rhombohedral Al₂GaIn₂N₅ (space group R3m, no. 160), [11̄00] axis strained uniaxially by +1% by PBEsol (remark: without LO-TO splitting) → highest zone-center phonon frequency 808 cm⁻¹
tetragonal Cu₂BeGeS₄ (space group I4̄2m, no. 121) by HSE06 → volume 17.3 Å³ per atom
trigonal SiBiS₃ (space group P3̄1m, no. 162) by HSE06+D3 → computed smallest direct gap 1.961 eV
tetragonal TaBa₂O₄ (space group I4/mmm, no. 139) by SevenNet-0 (machine-learned potential) → shear modulus (Hill average) 38.37 GPa, Young's modulus (Hill average) 99.25 GPa, elastic constant C11 156.7 GPa, elastic constant C12 35.25 GPa, elastic constant C13 53.37 GPa, elastic constant C33 123.7 GPa
tetragonal Ag₂LiSbS₄ (space group I4̄, no. 82), +1% [110] uniaxial strain, lateral dimensions fixed by HSE06 → computed band gap 1.97 eV
rhombohedral carbon bisulfide (CS₂) (space group R3̄c, no. 167), pressure: 2 GPa by LDA (remark: without LO-TO splitting) → highest zone-center phonon frequency 1589 cm⁻¹ [lab value: CS2 (Cmce) at ambient pressure: highest zone-centre phonon = 1530 cm⁻¹ (ATR infrared)]
tetragonal AuSrGe₃ (space group I4mm, no. 107) by optB88-vdW (remark: without LO-TO splitting) → highest zone-center phonon frequency 195 cm⁻¹
BaSrPdAg (space group Amm2), -1% biaxial strain in the (001) plane by HSE06 → computed band gap 0.00 eV
orthorhombic Sr₂OI₂ (space group Ibam, no. 72), (100)-plane biaxial strain: +2%, cell clamped out of plane by r²SCAN+D4 → static dielectric constant 11.2
hexagonal V₂W₃C₅ (space group P6̄m2, no. 187) by SevenNet-0 (machine-learned potential) → formation energy -0.22 eV per atom
trigonal HgMgS₂ (space group P3m1, no. 156) by PBEsol → mean electron effective mass 0.11 electron masses
trigonal Zn₃MgTe₄ (space group P3m1, no. 156) by r2SCAN (remark: without LO-TO splitting) → highest zone-center phonon frequency 282 cm⁻¹
AgNO3 (space group R-3c), +1.5% shear strain between [0001] and [11-20] by HSE06 → computed smallest direct gap 3.459 eV
monoclinic Al₂SSe₂ (space group Cc, no. 9) by HSE06 → computed smallest direct gap 3.569 eV
L10 MnIr (space group P4/mmm, no. 123), under +1.8% shear between [110] and [001] by LDA → net magnetic moment 0.00 μB per atom
tetragonal TlAgCs₂Cl₅F (space group I4mm, no. 107) by GW (G0W0 from HSE06) → computed band gap 1.86 eV
hexagonal close-packed iridium, (112̄0)-plane biaxial strain: +3.6%, cell clamped out of plane by GFN1-xTB (tight binding) → lowest optical phonon at the zone centre (negative if imaginary) 22.69 cm⁻¹
tetragonal Al₄Co (space group I4/mmm, no. 139) by PET-OMat-S (machine-learned potential) → volume 14.5 Å³ per atom
BaLa3Pd (space group Pm-3m) by PET-OMAD-S (machine-learned potential) (remark: without LO-TO splitting) → highest zone-center phonon frequency 152 cm⁻¹
Ni3PtAl4 (space group Pmmm) by HSE06 → volume 12.5 Å³ per atom
hexagonal yttrium disilicide (YSi₂) (space group P6/mmm, no. 191), [0001] axis strained uniaxially by -0.8% by HSE06 → computed band gap 0.00 eV [lab value: unstrained YSi2 (phase not stated): band gap = 0 eV (metallic, no gap)]
orthorhombic NbTa₂AsP₂ (space group Amm2, no. 38) by PBEsol → bulk modulus 201 GPa
monoclinic aluminum orthoniobate (space group C2/m, no. 12) by r2SCAN → longest distance from O to its first shell of neighbours 2.190 Å
trigonal SnCd₅S₄Se₂ (space group P3̄m1, no. 164) by HSE06 → volume 21.9 Å³ per atom
Pb2SiGe3 (space group Cm), on the lattice of Sn2SiGe3 by r2SCAN → lowest optical phonon at the zone centre (negative if imaginary) 37.10 cm⁻¹
Ba3Hf3Sb2P4 (space group P-1) by r2SCAN → density of states within about 0.4 eV of the Fermi level 0.203 states/eV per atom, highest zone-centre vibration of the computed cell 312.8 cm⁻¹, energy of mixing from BaHfP2 and BaHfSb2 in the R-3m structure 36.59 meV/atom
monoclinic HfAg₄Te₃S (space group Cm, no. 8) by r2SCAN → volume 28.6 Å³ per atom
orthorhombic IrTi₅ (space group Cmmm, no. 65) by PBEsol → elastic Debye temperature 345.4 K
orthorhombic Zn₆Cu₂Ag₂LuLa (space group Imm2, no. 44) by HSE06 → volume 17.9 Å³ per atom
tetragonal ZnLa₂Ca (space group P4/mmm, no. 123), under biaxial strain of +0.8% in the (100) plane by r²SCAN+SOC → density of states within about 0.2 eV of the Fermi level 1.082 states/eV per atom, mean Fermi velocity 2.544 10⁵ m/s, energy relative to the unstrained cell 0.558 meV/atom, mean in-plane stress, positive in tension 0.319 GPa
rhombohedral Cd₃MgS₄ (space group R3m, no. 160), (101̄0)-plane biaxial strain: -4.5%, cell clamped out of plane by r2SCAN → lowest optical phonon at the zone centre (negative if imaginary) 23.42 cm⁻¹
tetragonal Ni₂TiP₂ (space group I4/mmm, no. 139) by optPBE-vdW (remark: without LO-TO splitting) → highest zone-center phonon frequency 504 cm⁻¹